DFT results

With HSE06, we obtain for TaMoIr2 [Cmmm] (remark: doubtful: it includes the strain energy of another functional's geometry) a formation energy from the elements of -0.5 eV/atom.
With r2SCAN, we obtain for BaMg5P4 [P-3m1, no. 164] (+0.75% uniaxial deformation along [1-100]) a lowest zone-center optical phonon frequency (negative if imaginary) of 73.50 cm⁻¹, a relative permittivity εr (electronic contribution, averaged over directions) of 7.684 and an orientationally averaged refractive index in the long-wavelength limit of 2.772.
With HSE06, we obtain for PbCdSn2Sb4 [I-4, no. 82] ((001) biaxial strain, ε = +0.8%) a volume of 38 Å³/atom.
With HSE06, we obtain for BaCaPd2O6 [Amm2, no. 38] a formation energy from the elements of -1.3 eV/atom.
Calculations on Zn3PdAg [C2/c] (at 7.5 GPa) with rev-vdW-DF2 yield a N(E) within ~0.2 eV of EF of 0.274 states/eV per atom.
Calculations on Ge2STe3 [Cm, no. 8] with HISS yield a calculated E_gap of 0.9 eV.
With PBEsol, we obtain for Ta3TiCN3 [P4mm, no. 99] a calculated E_gap of 0.0 eV.
Calculations on RuCu2Ag [F-43m, no. 216] with LDA yield a lowest zone-center optical phonon frequency (negative if imaginary) of 164.7 cm⁻¹.
With LDA, we obtain for NaF (sodium fluoride) [I4/mmm, no. 139] (remark: without LO-TO splitting) a maximum zone-center phonon frequency (no LO-TO splitting) of 330 cm⁻¹. In the lab, NaF (Fm-3m) shows a highest zone-centre phonon of 250.5 cm⁻¹.
Calculations on BaLa2Fe [R3m, no. 160] with LAK yield a N(E) within ~0.2 eV of EF of 1.008 states/eV per atom and an average vF of 2.599 10⁵ m/s.
Calculations on Ga2AlP2As [I-4m2, no. 119] ((001) biaxial strain, ε = -0.75%) with GFN1-xTB (tight binding) yield a volume of 22 Å³/atom.
With HSEsol, we obtain for MoRu3Si2 [P4/mmm, no. 123] a calculated E_gap of 0.0 eV.
Calculations on SnGeSi6 [Pmm2, no. 25] (under 3 GPa) with r2SCAN (remark: without LO-TO splitting) yield a maximum zone-center phonon frequency (no LO-TO splitting) of 503 cm⁻¹.
Calculations on LiFeCl4 [I-4, no. 82] with PET-OMat-S (machine-learned potential) (remark: doubtful: it relaxed to a cell whose proportions differ from the given one's by over 8%; without LO-TO splitting) yield a maximum zone-center phonon frequency (no LO-TO splitting) of 356 cm⁻¹.
With LDA, we obtain for HfTiSe4 [P2/m] (-2% biaxial strain in the (100) plane) a volume of 21 Å³/atom.
With rVV10, we obtain for ZrTi2Se6 [P-3m1] (-2.4% uniaxial strain along [1-100]) (remark: without LO-TO splitting) a maximum zone-center phonon frequency (no LO-TO splitting) of 281 cm⁻¹.
Calculations on In4N2PSb [P3m1, no. 156] with PBEsol (remark: without LO-TO splitting) yield a maximum zone-center phonon frequency (no LO-TO splitting) of 484 cm⁻¹.
Calculations on In4BSb5 [Imm2] with rMS-RPBEl yield a N(E) within ~0.2 eV of EF of 0.046 states/eV per atom.
With r2SCAN+D3(BJ), we obtain for BaCu2Al [R-3m, no. 166] (+2.25% uniaxial deformation along [0001]) a calculated E_gap of 0.0 eV.
Calculations on Rb2Ag2ThS4 [C2/m, no. 12] with PBEsol yield a G_VRH of 19.12 GPa, an isotropic Young's modulus in the Voigt–Reuss–Hill (VRH) scheme of 49.15 GPa, a Poisson's ratio (Voigt–Reuss–Hill average) of 0.285, a longitudinal wave velocity of the polycrystalline aggregate of 3.428 km s⁻¹ and a shear sound speed (polycrystalline) of 1.879 km s⁻¹.
Calculations on SnSi5 [Imm2, no. 44] (-1.5% uniaxial deformation along [001]) with HSE06 yield a calculated E_gap of 0.8 eV.
Calculations on Cd2HgMgSe4 [Pmm2] with MACE-MPA-0 (machine-learned potential) yield a G_VRH of 13.90 GPa, an isotropic Young's modulus in the Voigt–Reuss–Hill (VRH) scheme of 37.35 GPa, a Poisson's ratio (Voigt–Reuss–Hill average) of 0.343, a longitudinal wave velocity of the polycrystalline aggregate of 3.297 km s⁻¹, a shear sound speed (polycrystalline) of 1.611 km s⁻¹ and a Debye temperature derived from elastic moduli of 174.0 K.
With MS-PBEl, we obtain for Ga3AlN2P2 [P3m1, no. 156] (+1.5% [11-20] uniaxial strain, lateral dimensions fixed) a N(E) within ~0.2 eV of EF of 0.070 states/eV per atom.
Calculations on Ca2Ga3Al [Cm, no. 8] with BLYP (remark: doubtful: it includes the strain energy of another functional's geometry) yield a formation energy from the elements of -0.5 eV/atom.